Calculated properties

Compound  Symmetry  System  Functional  Remark  Result  experiment
orthorhombic germanium(II) sulfide  Pnma  two-dimensional structure, thickness of 4 layers  rev-vdW-DF2  -  mean distance to the nearest neighbour 2.449 Å; height between the outermost atoms 18.43 Å; mean spacing of the layers 5.267 Å  -
PtPdSi2  Pmn21  Au substituting for Pd, 1 in 8  SCAN  doubtful: it includes the strain energy of another functional's geometry  substitution energy 1.63 eV  -
TiSi3C4  P-43m  -  DFT (PBEsol)  -  static permittivity 15.5  -
Hf2Ta3C5  Immm  neutral Ta-on-Hf antisite, 30-atom cell  DFT (PBEsol)  -  density of states within about 0.4 eV of the Fermi level 0.280 states/eV per atom  -
Mg3Cd  P63/mmc  (0001) surface, 10.1 Å film  r2SCAN meta-GGA  doubtful: it includes the strain energy of another functional's geometry  surface energy 0.59 J/m2  -
Fe2PtNi  Pmmm  (110) surface, 8.5 Å slab  DFT-LDA  -  net moment 1.62 μB/atom  -
PtNiSi2  Pmn21  -  PET-OMAD-S (machine-learned potential)  -  volume 13.4 Å³/atom  -
ScInN2  C2/m  -  PET-OMat-S (machine-learned potential)  -  volume 12.3 Å³/atom  -
W2C  P-31m  -  SCAN  -  density of states within about 0.4 eV of the Fermi level 0.536 states/eV per atom  -
YTaBr7Cl  P1  -  DFT-LDA  doubtful  mean electron mass 1.64 m_e  -
Ti6MoWC2N2  C2  -  r2SCAN meta-GGA  -  calculated band gap 0.00 eV  -
tetradymite-type Sb2SeTe2  -  two-dimensional structure, 1 layer thick  HSEsol  -  calculated smallest direct gap 1.229 eV  bulk Sb2SeTe2 (R-3m): band gap = 0.34 eV (296 K, optical transmission)
Hf4C3N  R-3m  Zr substituting for Hf (next to 6 C), under -0.5% of biaxial strain in the (0001) plane ({111} on the underlying cubic axes), 25% Zr  r2SCAN meta-GGA  -  density of states within about 0.4 eV of the Fermi level 0.142 states/eV per atom  -
Bi2Te3  R-3m  sheet, 1 layer  PBE+D3(BJ)  -  electron affinity 4.30 eV  Bi2Te3 (R-3m): electron affinity = 5.2 eV
Be12Ti  C2/m  point defect V_{Be}^{0} (12-fold site), 26-atom supercell  DFT (PBE)  -  mean outward shift of the defect site's first shell of neighbours 0.013 Å; largest shift of a host atom 0.124 Å  -
CsRbGeF6  F-43m  -  rSCAN  -  calculated band gap 7.23 eV  -
SrCdSi3  I4mm  (100) surface, 7.0 Å slab  r2SCAN+D4  doubtful  density of states within about 0.2 eV of the Fermi level 0.340 states/eV per atom  -
SnSi3  Pmma  -  DFT-LDA  -  energy of formation 0.11 eV/atom  -
KRb2Ti3P3Br6  P-62m  -  DFT (PBEsol)  -  energy of mixing from RbTiPBr2 and KTiPBr2 in the P-6m2 structure 0.585 meV/atom  -
Zn2STe  R3m  (11-20) surface, 8.1 Å slab  HSE06@PBE  -  calculated smallest direct gap 2.751 eV  -
LaB6  Pm-3m  -  DFT (PBEsol)  -  volume 10.1 Å³/atom  volume = 10.26 Å³/atom (diffraction)
CdSb4  P21/c  (001) surface, 13.6 Å slab  RPBE  -  electron affinity 4.34 eV  -
cubic cesium lead trifluoride  Pm-3m  -  DFT (PBE)  -  lattice constant a 4.896 Å; density 5.617 g/cm³; mean distance to the nearest neighbour 2.651 Å; mean distance from Pb to its 6 nearest neighbours 2.448 Å  a = 4.81 Å (perovskite, high-temperature form), density = 6 g/cm³
carbon  R-3  (10-11) surface, H-passivated thin film, t = 7.1 Å  DFT (PBEsol)  -  electron affinity 1.07 eV  -
Sr2Co2O5  P4/mmm  N substituting for O (site 2 of 2), 20% N  DFT (PBEsol)  -  net spin moment of the cell 4.22 μB; largest spin moment on one atom 1.856 μB  -
CoTi  Pm-3m  (110) surface, 12.5 Å slab  DFT (PBE)  doubtful: it includes the strain energy of another functional's geometry  surface energy 1.77 J/m2  -
WReSe4  Cm  sheet, 1 layer  optB88-vdW  doubtful: it includes the strain energy of another functional's geometry  energy of formation -0.23 eV/atom  -
CoNiGe2  Pmn21  -  r2SCAN meta-GGA  -  density of states within about 0.4 eV of the Fermi level 0.396 states/eV per atom  -
HfSnS3Se  P3m1  point defect Cl_{Se}, substitution level 1/4  PET-MAD-S 1.6+D3(BJ) (machine-learned potential)  -  substitution energy -0.96 eV  -
In3GaAl2N6  Cm  -  r2SCAN meta-GGA  -  mean distance from Al to its 4 nearest neighbours 1.916 Å  -
Pt4AlGa7  P-43m  -  r2SCAN meta-GGA  -  highest zone-centre vibration of the computed cell 273.1 cm⁻¹; energy of mixing from PtGa2 and PtAl2 in the Fm-3m structure -3.719 meV/atom  -
TaNb3C2N2  Pm  point defect B_{C} (next to 4 Nb and 2 Ta), 25% B-doped  DFT (PBEsol)  -  density of states within about 0.4 eV of the Fermi level 0.571 states/eV per atom  -